Q: What does r2SCAN+rVV10 give for Li2SrCaH6 (P4/mmm)?
A: The net spin moment is 0.00 Bohr magnetons per atom.

Q: What does r2SCAN+rVV10 give for Cu1 N2 O6 (C2/c)?
A: The cell volume per atom is 13.8 Å³ per atom.
As measured, Cu1 N2 O6 (Pmn21) has a volume of 12.92 Å³/atom (diffraction).

Q: What does r2SCAN give for La1 Mg1 Zn2 (Cmcm)?
A: The net spin moment is 0.12 Bohr magnetons per atom.

Task: estimate the r2SCAN+U result for Ba2CaCuFe2F14 (C2/c) (remark: the magnetic order is undecided).
Answer: net spin moment 0.00 Bohr magnetons per atom

Task: estimate the PBE result for NiAs-type TiS (ISPIN = 1).
Answer: formation energy -1.44 eV/atom
Experiment gives TiS (P63/mmc) a formation enthalpy of -65 kcal/mol, or -1.41 eV/atom (298 K).

Task: estimate the HSE06 result for PbPd2O6 (P-31m).
Answer: calculated direct band gap 1.27 eV

Q: What does r2SCAN give for Al1 Fe2 Ir1 Ni1 (I4mm)?
A: The cell volume per atom is 12.4 Å³ per atom.

Q: What does PBE give for Al8 Fe4 Sc1 (I4/mmm)?
A: The maximum local moment m_max is 1.38 μB, the net magnetization is 0.00 T, the absolute spin polarisation at the Fermi level is 0.0 % and the energy of the lowest non-ferromagnetic order relative to the ferromagnetic state is 0.0 meV per magnetic atom.
Experimentally, it has an ordered moment of 1.19 μB (single crystal, for Fe, 8 K, single-crystal neutron diffraction).

Q: What does r2SCAN+D4 give for VBr5 (C2/m)?
A: The formation energy is -0.76 eV/atom.

Task: estimate the r2SCAN+rVV10 result for simple cubic P.
Answer: net spin moment 0.00 Bohr magnetons per atom

Q: What does DD-r2SCANH with spin-orbit coupling give for B2 Cs1 O6 Ta1 (Pmn21)?
A: The calculated band gap is 6.69 eV.

Q: What does r2SCAN give for O12 Si5 Ti1 (I-4)?
A: The net spin moment is 0.00 Bohr magnetons per atom.

Q: What does r2SCAN give for As1 Ga1 Y2 (Pmmn)?
A: The cell volume per atom is 24.4 Å³ per atom.

Task: estimate the r2SCAN+rVV10 result for RbF·2H2O (I4mm).
Answer: density 2.68 g/cm^3 and cohesive energy (E_coh) 3.59 eV/atom

Task: estimate the r2SCAN disordered spins, mean field result for Fe2 Mn1 O4 (Imma) (transition: Curie).
Answer: mean-field T_C from the disordered local moment (DLM) state 1091 K

Task: estimate the r2SCAN result for Na1 Se1 Te2 Ti2 (R-3m).
Answer: formation energy -1.03 eV/atom

Task: estimate the HSE06 result for CuAlTe2 (I-42d).
Answer: calculated direct band gap 2.26 eV
Measurements on it find a band gap of 2.06 eV (approximate).

Q: What does r2SCAN give for N1 V2 (Pnma)?
A: The density is 6.21 g/cm^3, the energy relative to competing phases is 29 meV/atom, the cohesive energy (E_coh) is 5.78 eV/atom and the density of states at the Fermi level is 0.63 per eV per atom.
Measurements on N1 V2 (hexagonal, P-31m) find a density of 5.99 g/cm³ (theoretical density).

Q: What does PBE+U give for VO (P63/mmc)?
A: The density is 5.36 g/cm^3.
In the lab, VO (rock-salt, Fm-3m) shows a density of 5.55 g/cm³ (298 K, highly defective lattice with vacancies, pyknometry).

Task: estimate the r2SCAN result for Ge1 Ir2 Mg2 (C2/c).
Answer: cell volume per atom 17.6 Å³ per atom

Task: estimate the PBE result for Ce1 Si1 Ti1 (P4/nmm).
Answer: net spin moment 0.00 Bohr magnetons per atom

Q: What does r2SCAN give for Fe1 Si1 V1 (Pnma)?
A: The current spin polarization along the optimal direction is 0.0 %, the max. AM spin splitting is 0.00 eV, the average altermagnetic spin splitting is 0.000 eV and the energy gain of the most stable altermagnetic configuration over the lowest non-altermagnetic one is -3.6 meV per magnetic atom.

Q: What does r2SCAN give for Ca1 S3 Ta1 (Cmcm)?
A: The formation energy is -1.45 eV/atom.

Q: What does PBEsol give for NaCl-type ScAs (compare: elements)?
A: The volume calculated with the PBEsol functional is 19.79 Å³ per atom and the E_f (PBEsol) is -1.421 eV/atom.
In experiments on it, the volume is 20.39 Å³/atom (diffraction) and the formation enthalpy is -268 kJ/mol (298 K, thermochemical tables).

Task: estimate the PBE result for Cl3 O1 W1 (P42nm).
Answer: cell volume per atom 27.9 Å³ per atom

Q: What does PBE give for O4 Pb1 S1 (P-3m1)?
A: The cell volume per atom is 16.4 Å³ per atom.

Q: What does r2SCAN give for Bi1 S3 Sc1 (R3c)?
A: The formation energy is -1.27 eV/atom.

Q: What does r2SCAN+rVV10 give for F8 Sr2 U1 (I4/mmm)?
A: The formation energy is -4.13 eV/atom.

Task: estimate the r2SCAN result for Gd2 Pd5 Pt1 (P4/mmm).
Answer: calculated band gap 0.00 eV

Q: What does r2SCAN give for K1 Nb1 O6 W1 (Imma)?
A: The net spin moment is 0.00 Bohr magnetons per atom.

Task: estimate the HSE06 result for Au1 I1 N2 Sr4 (R-3m).
Answer: calculated band gap 1.36 eV

Task: estimate the r2SCAN result for Ga2 Pt1 Y1 (Cmcm) (ISPIN = 1).
Answer: formation energy -1.01 eV/atom